DFT results

Task: estimate the DFT (r2SCAN) result for GdRuSi in P4/nmm, No. 129.
Answer: largest atomic moment 7.23 μB, magnetisation 1.53 T, size of the spin polarisation at Fermi level 2 % and lead of parallel spins over the best other order 25 meV per magnetic atom
When GdRuSi (P4/nmm) is measured, the saturation moment per atom is 2.133 μB (magnetization).

Task: estimate the DFT-PBE result for PbSb2O6-type MnSb<sub>2</sub>O<sub>6</sub>.
Answer: largest atomic moment 4.24 μB, magnetisation 0.00 T and lead of parallel spins over the best other order -13 meV per magnetic atom
As measured, MnSb2O6 (P-31m) has a saturation moment per atom of 0.5444 μB (powder, in a saturating field, 2.4 K, pulsed-field magnetisation up to 25 T). As measured, MnSb2O6 (trigonal chiral P321) has an ordered moment of 4.6 μB (for Mn, 2.6 K, neutron powder diffraction).

Task: estimate the DFT (r2SCAN) result for LuCoSn in Pnma, No. 62.
Answer: largest atomic moment 1.50 μB, magnetisation 0.00 T, size of the spin polarisation at Fermi level 0.0 % and lead of parallel spins over the best other order -62 meV per magnetic atom

Q: What does DFT (r2SCAN) give for LaMnGe<sub>2</sub> in Cmcm, No. 63?
A: The largest atomic moment is 3.72 μB, the magnetisation is 0.00 T, the size of the spin polarisation at Fermi level is 0.0 % and the lead of parallel spins over the best other order is -96 meV per magnetic atom.

Task: estimate the r2SCAN+rVV10 result for CuZnAlCrSe4 in C2.
Answer: largest atomic moment 3.48 μB, magnetisation 0.26 T, size of the spin polarisation at Fermi level 100 % and lead of parallel spins over the best other order 10.1 meV per magnetic atom

Q: What does DFT (r2SCAN) give for V<sub>2</sub>ReO<sub>6</sub> in P4<sub>2</sub>/mnm, No. 136?
A: The largest atomic moment is 1.28 μB, the magnetisation is 0.63 T, the size of the spin polarisation at Fermi level is 100 % and the lead of parallel spins over the best other order is 17 meV per magnetic atom.

Q: What does DFT (r2SCAN) give for Nb<sub>3</sub>S<sub>7</sub> in P-6, No. 174 (remark: the magnetic order is undecided)?
A: The largest atomic moment is 0.27 μB, the magnetisation is 0.00 T, the size of the spin polarisation at Fermi level is 0.0 % and the lead of parallel spins over the best other order is -3 meV per magnetic atom.

Q: What does r2SCAN+U give for U<sub>4</sub>O<sub>11</sub> in C2/m, No. 12?
A: The largest atomic moment is 0.88 μB, the magnetisation is 0.00 T and the lead of parallel spins over the best other order is -10 meV per magnetic atom.

Task: estimate the DFT (r2SCAN) result for VPN3 in C2/c (remark: the magnetic order is undecided).
Answer: largest atomic moment 0.97 μB, magnetisation 0.25 T, size of the spin polarisation at Fermi level 100 % and lead of parallel spins over the best other order 3 meV per magnetic atom

Q: What does DFT (r2SCAN) give for SrMgMn3Te5 in C2221?
A: The largest atomic moment is 4.46 μB, the magnetisation is 0.00 T and the lead of parallel spins over the best other order is -77 meV per magnetic atom.

Task: estimate the DFT (r2SCAN) result for VO in Pmmn, No. 59.
Answer: largest atomic moment 2.05 μB, magnetisation 0.00 T and lead of parallel spins over the best other order -455 meV per magnetic atom

Task: estimate the DFT (r2SCAN) result for VMo<sub>2</sub>N<sub>3</sub> in P6<sub>3</sub>/mmc, No. 194.
Answer: largest atomic moment 1.14 μB, magnetisation 0.00 T, size of the spin polarisation at Fermi level 0.0 % and lead of parallel spins over the best other order -91 meV per magnetic atom

Task: estimate the DFT (r2SCAN) result for UCoAs<sub>2</sub> in P4/nmm, No. 129 (remark: the magnetic order is undecided).
Answer: largest atomic moment 2.00 μB, magnetisation 0.09 T, size of the spin polarisation at Fermi level 49 % and lead of parallel spins over the best other order -82 meV per magnetic atom
When UCoAs2 (P4/nmm) is measured, the net moment is 0.45 μB/atom (roughly).

Task: estimate the r2SCAN+U result for KVO<sub>2</sub> in Pbca, No. 61 (remark: the magnetic order is undecided).
Answer: largest atomic moment 1.49 μB and magnetisation 0.37 T

Q: What does DFT (r2SCAN) give for Mn<sub>2</sub>GeSe<sub>4</sub> in P-42m, No. 111?
A: The largest atomic moment is 4.21 μB, the magnetisation is 0.00 T and the lead of parallel spins over the best other order is -91 meV per magnetic atom.

Task: estimate the DFT (r2SCAN) result for FeBe<sub>3</sub> in P6<sub>3</sub>/mmc, No. 194.
Answer: largest atomic moment 1.92 μB, magnetisation 0.61 T, size of the spin polarisation at Fermi level 39 % and lead of parallel spins over the best other order 39.7 meV per magnetic atom

Task: estimate the r2SCAN+U result for high-temperature V<sub>3</sub>O<sub>5</sub>.
Answer: largest atomic moment 1.39 μB, magnetisation 0.71 T, size of the spin polarisation at Fermi level 100 % and lead of parallel spins over the best other order 22.6 meV per magnetic atom
As measured, V3O5 (P2/c) has an ordered moment of 1.28 μB (for V, the largest among four V sites, at 1.5 K, by neutron diffraction, on a powder).

Task: estimate the r2SCAN+U result for KPbCrF<sub>6</sub> in F-43m, No. 216 (remark: the magnetic order is undecided).
Answer: largest atomic moment 2.37 μB, magnetisation 0.28 T and lead of parallel spins over the best other order -0.3 meV per magnetic atom

Q: What does DFT (r2SCAN) give for Tm<sub>6</sub>InPb in Fm-3m, No. 225 (remark: 4f moments left out)?
A: The largest atomic moment is 0.40 μB, the magnetisation is 0.20 T, the size of the spin polarisation at Fermi level is 40 % and the lead of parallel spins over the best other order is 18 meV per magnetic atom.

Task: estimate the r2SCAN+U+rVV10 result for CsCrIBr<sub>2</sub> in P4/mmm, No. 123.
Answer: largest atomic moment 3.73 μB, magnetisation 0.29 T, size of the spin polarisation at Fermi level 100 % and lead of parallel spins over the best other order 87 meV per magnetic atom

Task: estimate the r2SCAN+U result for K<sub>2</sub>CoO<sub>3</sub> in Cmce, No. 64.
Answer: largest atomic moment 2.85 μB, magnetisation 0.00 T and lead of parallel spins over the best other order -257 meV per magnetic atom

Task: estimate the DFT (r2SCAN) result for ScMnFe<sub>4</sub>Si<sub>4</sub> in Pmc2<sub>1</sub>, No. 26.
Answer: largest atomic moment 3.77 μB, magnetisation 0.00 T and lead of parallel spins over the best other order -51 meV per magnetic atom

Q: What does DFT (r2SCAN) give for Na<sub>2</sub>Ag<sub>2</sub>F<sub>9</sub> in Cm, No. 8 (remark: the magnetic order is undecided)?
A: The largest atomic moment is 0.50 μB, the magnetisation is 0.07 T and the lead of parallel spins over the best other order is 0.0 meV per magnetic atom.

Q: What does DFT-PBE give for EuGe in Cmcm, No. 63?
A: The largest atomic moment is 6.78 μB, the magnetisation is 1.58 T, the size of the spin polarisation at Fermi level is 79 % and the lead of parallel spins over the best other order is 20 meV per magnetic atom.